Simulation summary

Ca2O2BrCl (C2/m); rVV10; bulk elastic modulus: 31 GPa
zinc-blende beryllium selenide, +1.6% biaxial strain in the (110) plane; HSE06+BSE; index of refraction n at a wavelength of 589 nm accounting for electron-hole attraction: 2.637
YAgSe2 (P2/m); DFT-PBEsol; conduction-band effective mass: 0.42 m₀
Zn6SSeTe4 (P3m1); r²SCAN+D3(BJ)-ATM; atomic volume: 25.7 Å³ per atom
Hf2Si (dihafnium silicide) (I4/mcm), -1.2% biaxial strain in the (001) plane; PET-OMAD-S (machine-learned potential); minimum optical phonon frequency ω_min at the Γ point (imaginary modes negative): 95.62 cm⁻¹
GaAlB2P4 (Pm); PBE0; atomic volume: 15.8 Å³ per atom
KMnSe2 (I-4m2); DFT-r2SCAN; density of states within about 0.2 eV of the Fermi energy: 0.404 states/eV per atom; average electron speed at the Fermi level: 3.563 10⁵ m/s; spin polarisation of the electronic states near the Fermi level: 100 %; maximum local spin moment: 4.060 Bohr magnetons
GaN (P42/mnm); vdW-DF3-opt1; atomic volume: 12.0 Å³ per atom [experimental value: GaN (P63mc): volume 11.52 Å³/atom (diffraction)]
Ti2Bi (I4/mmm); PET-MAD-S 1.6 (machine-learned potential); minimum optical phonon frequency ω_min at the Γ point (imaginary modes negative): 57.49 cm⁻¹
Zn2STe (R3m); DFT-HSE06; calculated bandgap energy: 1.27 eV [experimental value: ZnS0.5Te0.5 (alloy): band gap 2.36 eV]
Ti2VAu (Ama2); DFT-HSE06 (remark: doubtful: it includes the strain energy of another functional's geometry); E_form: -0.25 eV atom⁻¹
Bi2STeI2 (P3m1); rVV10; conduction-band effective mass: 1.66 m₀
SrTaPt (P4/nmm); SevenNet-l3i5 (machine-learned potential) (remark: doubtful: it relaxed to a cell whose proportions differ from the given one's by over 8%); atomic volume: 24.1 Å³ per atom
TiSnS2Se2 (P1); DFT (LDA); density of states within about 0.4 eV of the Fermi energy: 0.308 states/eV per atom
B2Al3P2As3 (R3m); DFT (LDA); E_form: -0.18 eV atom⁻¹
Al3PSb2 (I-4m2), -0.5% biaxial strain in the (110) plane; DFT-r2SCAN; minimum optical phonon frequency ω_min at the Γ point (imaginary modes negative): 67.16 cm⁻¹; isotropic average of the lattice thermal conductivity tensor at room temperature: 32.43 W/m-K; lattice thermal conductivity κ⊥ (normal to c) at room temperature: 36.19 W/m-K; orientation-averaged phonon thermal conductivity at room temperature for isotopically pure material: 33.23 W/m-K